With rev-vdW-DF2, we obtain for a freestanding sheet of ZrS2 a mean in-plane Young's modulus of the sheet of 78.43 N/m.
With r²SCAN+rVV10, we obtain for 1T-TiTe2 (P-3m1) a volume of 27.3 Å³ per atom. Measurements on it find a volume of 26.76 Å³/atom (diffraction).
With HSE06@PBE, we obtain for tetragonal Tl2InGaSe4 (No. 121) (+4.5% [001] uniaxial strain, lateral dimensions fixed) a theoretical band gap of 1.36 eV.
Calculations on PbO-type FeSe with r²SCAN+rVV10 (remark: doubtful: the cells may be in different spin or electronic states, so their differences needn't come from the stated change) yield a bulk modulus of 44 GPa. In the lab, it shows a bulk modulus of 31 GPa (high-resolution neutron powder diffraction).
Calculations on InGa3Se3S (P3m1) (+1% biaxial strain in the (0001) plane) with PBE+D3(BJ) yield a lowest optical phonon at the zone centre (negative if imaginary) of 20.30 cm⁻¹.
With PBE+D3(BJ), we obtain for trigonal NbWMo2S8 (No. 156) (+1.5% [1-100] uniaxial strain, lateral dimensions fixed) (remark: doubtful) a density of states within about 0.4 eV of the Fermi level of 0.187 states/eV per atom.
With PBE, we obtain for monoclinic Bi2CS (No. 8) a density of 8.764 g/cm³, a mean distance to the nearest neighbour of 2.507 Å, a lattice constant a of 6.931 Å, a lattice constant b of 3.813 Å, a lattice constant c of 7.006 Å and a β of the conventional cell of 109.0 °.
With PET-OMat-S (machine-learned potential), we obtain for Pd3Cd3Sb2 (Pm) (+2% biaxial strain in the (010) plane) a volume of 20.7 Å³ per atom.
Calculations on YSb2 (P6/mmm) with revTPSS yield a volume of 26.3 Å³ per atom.
With GFN1-xTB (tight binding), we obtain for hexagonal WMoS4 (No. 187) (under an applied pressure of 0.5 GPa) a volume of 17.2 Å³ per atom.
With WC, we obtain for C54-TiSi2 (under biaxial strain of +1% in the (001) plane) a density of states within about 0.2 eV of the Fermi level of 0.354 states/eV per atom.
With PBE+D3(BJ), we obtain for WSSe (P-6m2) (P-6m2 order with 7% unlike pairs) an energy relative to the P-6m2 order with 0% unlike pairs of -1.289 meV/atom.
With MACE-MPA-0 (machine-learned potential), we obtain for rhombohedral ScLuS3 (No. 167) a lowest optical phonon at the zone centre (negative if imaginary) of -184.3 cm⁻¹.
Calculations on monoclinic Mg3Zn3Al4N8 (No. 5) with PBE0 yield a theoretical smallest direct gap of 4.221 eV.
Calculations on tetragonal Hg2SSe (No. 123) with LDA yield a density of states within about 0.2 eV of the Fermi level of 0.485 states/eV per atom and a mean Fermi velocity of 6.230 10⁵ m/s.
Calculations on cubic AlGa3Sb4 (No. 215) with PBEsol (remark: doubtful: the gap is so narrow that the bands may be crossed or inverted) yield a theoretical smallest direct gap of 0.041 eV.
With LDA, we obtain for hexagonal FeSb (No. 194) (AFM stacking of FM (0001) layers) (remark: doubtful: it includes the strain energy of another functional's geometry) an energy relative to the ferromagnetic start of 144.5 meV per Fe atom.
Calculations on triclinic Li3Co3AgO6 (No. 1) with r2SCAN yield a largest spin moment on one atom of 1.730 μB.
With RPBE, we obtain for BePb3S3Se (R3m) a formation energy of -0.40 eV per atom.
With PBEsol, we obtain for InAlSb2 (P-4m2) an elastic Debye temperature of 231.4 K.
With r2SCAN, we obtain for cubic Na2InPb (No. 216) a formation energy of -0.19 eV per atom.
Calculations on monoclinic Au3Ag2In2Sb3 (No. 12) (in the Au3Ag2In2Bi3 lattice) with PBE yield a density of states within about 0.2 eV of the Fermi level of 0.454 states/eV per atom.
With MACE-MPA-0 (machine-learned potential), we obtain for orthorhombic MnO2 (No. 58) a volume of 9.8 Å³ per atom. In the lab, MnO2 (P42/mnm) shows a volume of 9.21 Å³/atom (diffraction).
With PBE, we obtain for hexagonal HfTaN2 (No. 187) a volume of 11.3 Å³ per atom.